vdW-DF2 gives B-type Sm₂O₃ a ΔH_f of -3.75 eV/atom. Experiment gives Sm2O3 (C2/m) a formation enthalpy of -437.9 kcal/mol (monoclinic, 298 K).
r2SCAN0 predicts that monticellite (CaMgSiO₄) in Pnma, No. 62 has an elastic stiffness constant C33 of 242 GPa, an elastic stiffness constant C44 of 67.1 GPa and an elastic stiffness constant C66 of 54.8 GPa.
RPBE predicts that tetragonal Sc₂Co in I4/mcm, No. 140 has a spin moment at the Sc site of 0.00 Bohr magnetons and a spin moment at the Co site of 0.00 Bohr magnetons.
r2SCAN predicts that Bi3(TeO6)(BO3) in P63 has a lattice parameter along the a axis of 8.796 Å and a unit-cell edge length c of 5.865 Å. Experiment gives it a = 8.751, c = 5.898 Å (293 K, diffraction).
MS2 predicts that orthorhombic Ca₂CuO₃ in Immm, No. 71 has a modulus of elasticity in shear (isotropic) of 69.5 GPa, an isotropic Young's modulus of 175 GPa, a Poisson's ratio (polycrystalline average) of 0.260, an elastic stiffness constant C11 of 187 GPa, an elastic stiffness constant C12 of 36.2 GPa and an elastic stiffness constant C13 of 48.7 GPa.
HSE06, corrected for spin-orbit coupling gives rhombohedral Bi₂MnTe₄ in R-3m, No. 166 a ΔH_f of -0.32 eV/atom.
PBE0 predicts that antifluorite Na₂Se has a computed energy gap of 3.63 eV.
PBE gives TiAu2 in I4/mmm a spin moment at the Ti site of 0.47 Bohr magnetons.
r2SCANh predicts that B2 NiGa in Pm-3m, No. 221 has a lattice parameter along the a axis of 2.869 Å. In experiments on NiGa (Pm-3m), a = 2.87 Å (B2).
r2SCAN predicts that hexagonal Fe₂P has a ΔH_f of -0.30 eV/atom. Measurements on it find a formation enthalpy of -38.5 kcal/mol (298 K).
vdW-DF3-opt2 predicts that orthorhombic YNiAl₂ in Cmcm, No. 63 has a ΔH_f of -0.68 eV/atom.
r2SCAN+rVV10 gives chalcopyrite CuAlSe2 in I-42d a lattice parameter along the a axis of 5.571 Å and a unit-cell edge length c of 11.011 Å. Experimentally, it has a = 5.617, c = 10.92 Å (chalcopyrite, 298 K).
PBE predicts that YbB6 in Pm-3m has a net magnetization of 0.00 μB/atom.
BEEF-vdW predicts that BaMn2Sb2 in I4/mmm has a lattice parameter along the a axis of 4.437 Å and a unit-cell edge length c of 14.396 Å. Experiment gives it a = 4.397, c = 14.33 Å (tetragonal ThCr2Si2-type, single crystal, 300 K, single-crystal XRD).
LDA gives alpha′-NaV₂O₅ a lattice parameter along the a axis of 3.557 Å, a b-axis lattice constant of 11.120 Å and a unit-cell edge length c of 4.522 Å. As measured, NaV2O5 (Pmmn) has a = 3.611, b = 11.303, c = 4.753 Å (diffraction, on the paper's own axes).
PBE predicts that Cu₂MnAl Heusler alloy has a net magnetization of 0.88 μB/atom. Measurements on it find a saturation moment per atom of 1.03 μB (Heusler, 0 K).
B3LYP gives monoclinic B₄C in Cm, No. 8 an electronic part of the relative permittivity (ε_el) of 6.30.
CAM-B3LYP predicts that alpha-V₂O₅ (on the r2SCAN+rVV10 structure) has a computed minimum direct energy gap of 6.79 eV. Experiment gives V2O5 (Pmmn) a smallest direct gap of 2.3 eV (powder, diffuse reflectance).
PBE+D3 predicts that monoclinic Ag₂MoI₄O₁₄ in C2/c, No. 15 has a lattice parameter along the a axis of 12.404 Å, a b-axis lattice constant of 5.770 Å, a unit-cell edge length c of 17.496 Å and a beta of 98.74 deg.
HISS gives orthorhombic ZnSiN₂ in Pna2₁, No. 33 (on the r2SCAN structure) a computed minimum direct energy gap of 6.10 eV.
PBEsol predicts that rutile-type ZnF₂ (remark: of the electrons alone, at long wavelengths) has an index of refraction (n) of 1.62 and a birefringence magnitude of 0.0343. In the lab, it shows a refractive index of 1.497 (rutile, single crystal).
vdW-DF3-opt2 predicts that defect chalcopyrite CdIn₂Te₄ has a ΔH_f of -0.32 eV/atom.
BEEF-vdW gives rock-salt LaS (remark: without LO-TO splitting) a top zone-centre optical mode of 248 cm⁻¹.
PBE gives tetragonal TlGaTe₂ in I4/mcm, No. 140 a lattice parameter along the a axis of 8.647 Å and a unit-cell edge length c of 6.929 Å. Experiment gives it a = 8.43, c = 6.858 Å (TlSe type, 298 K, X-ray powder diffraction).